## Ba3GeO [Cmcm]
GGA-PBEsol results
volume per atom: 29.5 A^3/atom

## CuTa16Mo7O48 [P1]
r2SCAN+U results
volume per atom: 11.9 A^3/atom

## TaVC2 [I41/amd]
r²SCAN results
mass per unit volume: 10.38 g/cm^3
signed distance to the hull of all other phases (positive above): 66 meV per atom
cohesive energy (E_coh): 7.54 eV per atom
density of states at the Fermi level: 0.40 per eV per atom

## Sr2YRuO6 [P21/c]
r²SCAN results
theoretical Eg: 1.10 eV

## Be7C2N2(100) surface [P-4m2]
r²SCAN results
remark: may be polar
surface energy γ: 1.95 J/m2

## Li6ZnGeSi2Te2Se8 [P21]
HSE results
theoretical smallest direct band-gap energy Eg,dir: 2.75 eV
theoretical energy gap including spin-orbit interaction: 2.46 eV

## NaDyO2 [I41/amd]
r2SCANh results
formation energy per atom: -3.08 eV per atom

## LiMn11Ge11O32(CO4) [P1]
HSE results
volume per atom: 11.7 A^3/atom

## K2W6Se3S3 [P-3]
r2SCAN+rVV10 results
G: 25 GPa
Young modulus: 64 GPa

## SrSn3Nb8O24 [C2]
G₀W₀@r2SCAN, before the exciton results
theoretical G0W0 band gap without excitonic effects: 3.39 eV

## Zr2NbCo4Ge2Si2 [Immm]
r²SCAN results
mass per unit volume: 7.61 g/cm^3
signed distance to the hull of all other phases (positive above): 43 meV per atom
cohesive energy (E_coh): 5.52 eV per atom
density of states at the Fermi level: 0.29 per eV per atom

## B20 MnSi
r²SCAN results
formation energy per atom: -0.32 eV per atom
measured: formation enthalpy -14.48 kcal/mol (298 K)

## Si39C41 [P-4]
r²SCAN results
magnetic moment: 0.00 μB/atom

## PtCu [P-6m2]
r²SCAN results
magnetic moment: 0.00 μB/atom

## Hf3SnO2(AsO4)4 [C2/m]
HSE results
theoretical energy gap including spin-orbit interaction: 4.96 eV

## Ca3YSc8O16 [Pm]
r²SCAN results
B0: 162 GPa

## Tl2HgCdInTa3O14 [C2/c], (11-1) surface
r2SCAN+rVV10 results
remark: from the mean of two faces 0.4 eV apart
electron affinity χ from a semilocal functional: 6.35 eV
ionisation energy I at the semilocal level: 7.73 eV

## CaY3Al8 [R3m]
r²SCAN results
B0: 79 GPa

## CsLaPd4Si4 [P4/mmm]
r²SCAN results
magnetic moment: 0.00 μB/atom

## Ca5La6PdGa18O6S36 [P1]
HSE results
formation energy per atom: -1.54 eV per atom

## SrCuInS3(011) surface [Cmcm]
r2SCAN+rVV10 results
surface energy γ: 0.60 J/m2

## Lu7ScHf6N14 [R-3]
r²SCAN results
B0: 231 GPa

## Sc2Fe3Si5 [P4/mnc]
r²SCAN results
average energy of a set of vacancies: 1.65 eV

## Y2Ni4Ga3 [Cmce]
r²SCAN results
G: 43 GPa
Young modulus: 115 GPa

## TiSi2P2SeS [Pnma]
r²SCAN results
formation energy per atom: -0.31 eV per atom

## La4Ga3Si3ClF [R3m]
r2SCAN+rVV10 results
magnetic moment: 0.00 μB/atom

## Cs4KBiTaO3 [Cmc21]
a learned potential, on slabs that it relaxed and DFT didn't results
weighted surface energy ⟨γ⟩ from the Wulff construction (slabs optimised with an ML potential, not with DFT): 0.20 J/m2
fractional contribution of the dominant facet family to the Wulff surface area, using MLFF-relaxed rather than DFT-relaxed slabs: 44 %
flatness of the Wulff construction from slabs optimized with a machine-learned interatomic potential and not with DFT: 1.09
Wulff shape elongation (MLIP-relaxed slabs, no DFT relaxation): 1.19
sphericity of the equilibrium crystal shape from slabs relaxed with a machine-learning potential rather than DFT: 0.92

## CaBi2O6 [I4/m]
r²SCAN results
volume per atom: 17.6 A^3/atom

## CsAcTe2 [P63/mmc]
HSE results
theoretical smallest direct band-gap energy Eg,dir: 2.90 eV
theoretical energy gap including spin-orbit interaction: 2.27 eV

## CaGe4O9 [C2]
an estimate of Ce³⁺'s light (PBEsol ΔSCF and a learned potential's force constants, scaled to measurement) results
estimated Eem (Ce³⁺, 5d→4f): 3.25 eV

## ZnV2O6 [Cmce]
DD-RSH-CAM with spin-orbit coupling results
theoretical lowest direct band-to-band transition energy minus band gap in DD-RSH-CAM: 0.00 eV

## LiTaTeO6 [R3]
HSE results
theoretical Eg: 4.22 eV